In the lab, Se (P3121) shows a volume of 26.10 Å³/atom (diffraction). At the r2SCAN+D3(BJ) level, trigonal Se (P3121) shows a volume of 27.0 Å³/atom. According to PBEsol, the Ag-Au-Sn compound AgAuSn (I4/mmm, No. 139) (-3% uniaxial strain along [110]) has a mean transverse strain of 1.137 %. According to WC, ordered Cd₀.₅Zn₀.₅O (P3m1, No. 156) (-3% uniaxial strain along [0001]) (remark: without LO-TO splitting) has a highest zone-center phonon of 546 cm-1. According to PBE, a sheet of VSe₂ (vanadium(IV) selenide) (remark: doubtful) has a density of states within about 0.2 eV of the Fermi level of 0.477 states/eV per atom, a spin polarisation near the Fermi level of -9.93 % and a largest spin moment on one atom of 0.726 μB. In experiments on RbCdF3 (Pm-3m), the density is 4.971 g/cm³ (perovskite (cubic), 298 K, X-ray) and a = 4.398 Å. At the PBEsol level, cubic rubidium cadmium trifluoride shows a density of 4.906 g/cm³, a mean distance to the nearest neighbour of 2.392 Å, a lattice constant a of 4.418 Å and a mean distance from the Cd site to its 6 nearest neighbours of 2.209 Å. According to PBE, W2MoO9 (Cmmm) (+1% biaxial strain in the (010) plane) has a longest distance from W to its first shell of neighbours of 1.932 Å and a strain normal to the (010) plane of -0.313 %. At the rev-vdW-DF2 level, AlSb₂PTe₅ (P3̄m1, No. 164) (P-3m1 order with 33% unlike pairs) shows a density of 6.025 g/cm³, a mean distance to the nearest neighbour of 2.949 Å, a lattice constant a of 4.222 Å and a lattice constant c of 33.54 Å. At the PBE level, tin bismuth telluride (SnBi₂Te₄) (I4̄m2, No. 119) (on the lattice of GeBi2Te4) shows a mean distance to the nearest neighbour of 3.091 Å and a mean distance from the Sn site to its 6 nearest neighbours of 3.102 Å. According to PBEsol, tin cadmium selenide (SnCd₂Se₃) (I4/mmm, No. 139) has a formation energy of -0.45 eV/atom. According to mBJ, CdSnSiGeO₇ (P1, No. 1) has an electron effective mass of 0.40 m_e. At the PBEsol level, a sheet of BiSbI₆ shows a lattice constant a of 7.508 Å, a mean distance to the nearest neighbour of 3.022 Å and a height between the outermost atoms of 3.573 Å. According to PBEsol, gallium aluminum arsenide (Ga₂AlAs₃) (Imm2, No. 44) (+3% uniaxial strain along [010]) has a volume of 23.3 Å³/atom. At the GFN1-xTB (tight binding) level, a sheet of ZrS₂ (zirconium(IV) sulfide) (+2% biaxial strain in its plane) (remark: without LO-TO splitting) shows a highest zone-center phonon of 267 cm-1. At the PBE+D3(BJ) level, ordered Hf₀.₂Ti₀.₈Se₂ (P3̄m1, No. 164) (+1.5% uniaxial strain along [1-100]) shows a calculated band gap of 0.00 eV. At the PBE+D3(BJ) level, ordered GaTe₀.₂₅Se₀.₇₅ (P3m1, No. 156) shows a lattice constant a of 3.859 Å, a lattice constant c of 32.16 Å, a density of 5.153 g/cm³, a mean distance to the nearest neighbour of 2.492 Å, a shortest distance from Ga to its first shell of neighbours of 2.444 Å and a longest distance from Ga to its first shell of neighbours of 2.621 Å. According to PBEsol, CsCl-type SiCo (Pm3̄m, No. 221) has a volume of 10.4 Å³/atom. At the r2SCAN level, ordered Ga₀.₂₅Al₀.₇₅N (Pm, No. 6) (+1% biaxial strain in the (010) plane) shows a hole mass (harmonic mean over directions) of 0.729 m_e, an energy relative to the unstrained cell of 2.834 meV/atom and a mean in-plane stress, positive in tension of 4.242 GPa. Measurements on InTaO4 (P2/c) find a volume of 11.98 Å³/atom (diffraction). At the r2SCAN level, wolframite-type indium orthotantalate shows a volume of 12.2 Å³/atom. At the PBE+D3(BJ) level, HfTaS₃Se (P3m1, No. 156) (-2.25% uniaxial strain along [1-100]) shows a volume of 20.3 Å³/atom. Experiment gives unstrained BiTeCl (polar hexagonal layered, P63mc) a band gap of 0.7 eV (optical spectroscopy). According to rVV10, BiTeCl (P63mc) (+1.5% uniaxial strain along [0001]) has a calculated band gap of 1.06 eV. According to r2SCAN, manganese ruthenium palladium nitride (Mn₆RuPdN₂) (P4/mmm, No. 123) has a magnetic moment of 1.98 μB/atom. According to HSE06@PBE, Pb3S2Se (P-3m1) (+0.75% uniaxial strain along [11-20]) has a calculated band gap of 0.57 eV. At the PBEsol level, ordered CuIn₀.₇₅Al₀.₂₅O₂ (P2/m, No. 10) (at 4 GPa) shows a volume of 12.4 Å³/atom. According to LDA, Ga3Al3N2P4 (Cm) (+1.6% biaxial strain in the (010) plane, other dimensions held) has a mean in-plane stress, positive in tension of 3.985 GPa.